Formula  Space group  System  Method  Result  experiment
Mg3V2O5  C2/m  -  r2SCAN+U  formation energy per atom -2.68 eV atom⁻¹  -
Cu3Ge2Sb5  P1  -  r2SCAN+rVV10  average volume per atom 23.1 Å3/atom  -
NiHfO3  R3c  -  r2SCAN+U  maximum local magnetic moment 1.68 μ_B; magnetization 0.00 T; lowest energy among non-FM spin configurations, referenced to FM -15.8 meV per magnetic atom  -
calcium metatantalate (CaTa2O6)  Pmc21  -  r2SCAN  shear modulus μ 81 GPa; Young's modulus E 202 GPa  -
KYGe  Pnma  -  r2SCAN  ρ 3.67 g/cm3; decomposition energy (negative if stable) 173 meV/atom; E_coh per atom 3.43 eV atom⁻¹  -
InGeTe  R-3m  -  rev-vdW-DF2  net spin moment 0.00 μB per atom  -
PdV2S6  P-31m  double counting: fixed, bands: pbesol, kelvin: 600  PBEsol+DMFT at 600 K with a fixed double counting  magnetic-ion contribution to the states at the poorer edge of the DMFT gap (0 if there is no gap or a wide band sets it) 0.00 %  -
MgZn2O3  Immm  -  DD-RSH-CAM with spin-orbit coupling  calculated VBM–CBM gap 4.94 eV  MgZn2O3 (alloy, P63mc): band gap 3.99 eV (film, optical transmission)
Ta8Mn7In5  Pmmm  -  r2SCAN  average volume per atom 17.1 Å3/atom  -
LiScSn  F-43m  -  r2SCAN  ρ 4.52 g/cm3; decomposition energy (negative if stable) 236 meV/atom; E_coh per atom 3.36 eV atom⁻¹; electronic DOS g(EF) 0.15 per eV per atom  -
Ti2Sn  P63/mmc  -  r2SCAN  average volume per atom 18.2 Å3/atom  volume 17.81 Å³/atom (diffraction)
niobium monofluoride (NbF)  C2/m  -  r2SCAN+rVV10  average volume per atom 13.8 Å3/atom  -
Mn4OsIr2Ga  Pmm2  -  r2SCAN  calculated VBM–CBM gap 0.00 eV  -
Ba2CaIrO6  Fm-3m  -  r2SCAN+rVV10  magnetization 0.00 T  -
strontium selenogallate (SrGa2Se4)  I422  -  r2SCAN+rVV10  shear modulus μ 23 GPa; Young's modulus E 57 GPa  -
In2W2O5  P21/c  -  r2SCAN+rVV10  formation energy per atom -1.75 eV atom⁻¹  -